We ran GGA-PBEsol on ordered Al0.5Ga0.5N (space group No. 123) and found that its wavenumber of the lowest-lying optical phonon at the Brillouin zone centre (negative if imaginary) is 223.4 1/cm and its mean high-frequency relative permittivity is 6.497. Experiment gives Al0.5Ga0.5N (alloy, P63mc) an electronic permittivity of 4.4 (film, in the basal plane, infrared ellipsometry). We ran GGA-PBE on a sheet of InS (uniaxial ΔL/L_0 = +1.5% along the in-plane direction orthogonal to a shortest lattice vector) and found that its wavenumber of the lowest-lying optical phonon at the Brillouin zone centre (negative if imaginary) is 42.42 1/cm. We ran GFN1-xTB (tight binding) on ordered Ge0.75Si0.25 (space group No. 160) (+3.6% [0001]/[11-20] shear strain) and found that its wavenumber of the lowest-lying optical phonon at the Brillouin zone centre (negative if imaginary) is 56.61 1/cm. When NaFeN (space group P63mc) (+1% biaxial strain in the (10-10) plane) is calculated with PET-OMat-S+D3(BJ) (machine-learned potential), the wavenumber of the lowest-lying optical phonon at the Brillouin zone centre (negative if imaginary) is 51.49 1/cm. When hexagonal close-packed Pd is calculated with PET-OMat-S (machine-learned potential), the wavenumber of the lowest-lying optical phonon at the Brillouin zone centre (negative if imaginary) is 71.39 1/cm. When TaCo2Sn (space group No. 225) is calculated with GGA-PBEsol, the wavenumber of the lowest-lying optical phonon at the Brillouin zone centre (negative if imaginary) is 116.0 1/cm. We ran PET-MAD-S 1.6 (machine-learned potential) on BaSnNCl (space group No. 160) and found that its wavenumber of the lowest-lying optical phonon at the Brillouin zone centre (negative if imaginary) is 55.59 1/cm. We ran SevenNet-l3i5 (machine-learned potential) on LiPb2LaTi4O12 (space group No. 139) and found that its wavenumber of the lowest-lying optical phonon at the Brillouin zone centre (negative if imaginary) is -195.2 1/cm. When In5GaSb6 (space group No. 156) is calculated with PET-OMat-S (machine-learned potential), the wavenumber of the lowest-lying optical phonon at the Brillouin zone centre (negative if imaginary) is 22.09 1/cm. We ran r2SCAN+rVV10 on Ti2CdPb (space group Pmmm) and found that its wavenumber of the lowest-lying optical phonon at the Brillouin zone centre (negative if imaginary) is 72.02 1/cm. When calcite-type ZnCO3 (at a pressure of 5 GPa) is calculated with GGA-PBEsol, the wavenumber of the lowest-lying optical phonon at the Brillouin zone centre (negative if imaginary) is 148.9 1/cm, the mean high-frequency relative permittivity is 3.510, the directionally averaged long-wavelength refractive index is 1.873 and the n_e − n_o is -0.257. When ZnCO3 (R-3c) at ambient pressure is measured, the refractive index is 1.7. When ZnCO3 (smithsonite, R-3c) at ambient pressure is measured, the size of the birefringence is 0.23 (at 589 nm). We ran GGA-PBEsol on a sheet of ordered InSe0.5S0.5 and found that its wavenumber of the lowest-lying optical phonon at the Brillouin zone centre (negative if imaginary) is 38.84 1/cm. We ran MACE-MPA-0 (machine-learned potential) on LaSO (space group No. 64) (ε_[100] = +1.5%, uniaxial) and found that its wavenumber of the lowest-lying optical phonon at the Brillouin zone centre (negative if imaginary) is 103.4 1/cm. When NbWTe4 (space group No. 187) is calculated with rVV10, the wavenumber of the lowest-lying optical phonon at the Brillouin zone centre (negative if imaginary) is 21.27 1/cm. When tetragonal SrC2 (ε_[110] = +3%, uniaxial) is calculated with r2SCAN meta-GGA, the wavenumber of the lowest-lying optical phonon at the Brillouin zone centre (negative if imaginary) is 151.6 1/cm. When ordered In0.5Al0.5Sb (space group No. 115) (at a pressure of 8 GPa) is calculated with DFT-LDA, the wavenumber of the lowest-lying optical phonon at the Brillouin zone centre (negative if imaginary) is 18.10 1/cm. We ran PET-OMat-S (machine-learned potential) on TaVC2 (space group P4/mmm) and found that its wavenumber of the lowest-lying optical phonon at the Brillouin zone centre (negative if imaginary) is 199.7 1/cm. When ordered In0.5Ga0.5As (space group No. 156) (-0.8% (0001) biaxial strain) is calculated with MACE-MPA-0 (machine-learned potential), the wavenumber of the lowest-lying optical phonon at the Brillouin zone centre (negative if imaginary) is 37.94 1/cm. We ran AM05 on WO3 (space group No. 221) (ε_biax = +1% in the (001) plane, all other strains zero) and found that its wavenumber of the lowest-lying optical phonon at the Brillouin zone centre (negative if imaginary) is -324.4 1/cm. When SiTeO4 (space group No. 65) is calculated with MACE-MPA-0+D3(BJ) (machine-learned potential), the wavenumber of the lowest-lying optical phonon at the Brillouin zone centre (negative if imaginary) is 34.63 1/cm. When hexagonal close-packed Mg (-1.5% (10-10) biaxial strain) is calculated with PBE+D3(BJ), the wavenumber of the lowest-lying optical phonon at the Brillouin zone centre (negative if imaginary) is 140.3 1/cm. When NbHg (space group No. 51) is calculated with SevenNet-l3i5 (machine-learned potential) (remark: doubtful: it relaxed to a cell whose proportions differ from the given one's by over 8%), the wavenumber of the lowest-lying optical phonon at the Brillouin zone centre (negative if imaginary) is -38.74 1/cm. When Ag5PS4Cl2 (space group No. 38) (+3.38% [001]/[100] shear strain) is calculated with r2SCAN meta-GGA, the wavenumber of the lowest-lying optical phonon at the Brillouin zone centre (negative if imaginary) is 23.69 1/cm, the mean high-frequency relative permittivity is 5.711 and the directionally averaged long-wavelength refractive index is 2.390. We ran GGA-PBE on tetrataenite (NiFe) (+0.5% (001) biaxial strain) and found that its wavenumber of the lowest-lying optical phonon at the Brillouin zone centre (negative if imaginary) is 201.4 1/cm. When a sheet of Al4TeSe2S is calculated with PET-OMAD-S+D3(BJ) (machine-learned potential), the wavenumber of the lowest-lying optical phonon at the Brillouin zone centre (negative if imaginary) is 37.50 1/cm. We ran PBE+D3(BJ) on RbO4Cl (space group No. 216) and found that its wavenumber of the lowest-lying optical phonon at the Brillouin zone centre (negative if imaginary) is -58.67 1/cm. When a sheet of MoSe2 (-1% in-plane biaxial strain) is calculated with Stillinger-Weber (force field), the wavenumber of the lowest-lying optical phonon at the Brillouin zone centre (negative if imaginary) is 166.8 1/cm. When HfNbSn2O8 (space group No. 115) is calculated with MACE-MPA-0 (machine-learned potential), the wavenumber of the lowest-lying optical phonon at the Brillouin zone centre (negative if imaginary) is -55.93 1/cm. We ran MACE-MPA-0+D3(BJ) (machine-learned potential) on Au2HgSiTe4 (space group I-42m) and found that its wavenumber of the lowest-lying optical phonon at the Brillouin zone centre (negative if imaginary) is 13.89 1/cm. We ran PBE+D3(BJ) on ordered Hg0.5Zn0.5S (space group No. 156) (+0.5% (10-10) biaxial strain) and found that its wavenumber of the lowest-lying optical phonon at the Brillouin zone centre (negative if imaginary) is 27.32 1/cm. We ran GGA-PBEsol on Ba2AlNbO6 (space group No. 225) and found that its wavenumber of the lowest-lying optical phonon at the Brillouin zone centre (negative if imaginary) is 136.1 1/cm. We ran SevenNet-l3i5 (machine-learned potential) on ScInSi2O7 (space group C2) and found that its wavenumber of the lowest-lying optical phonon at the Brillouin zone centre (negative if imaginary) is 120.6 1/cm.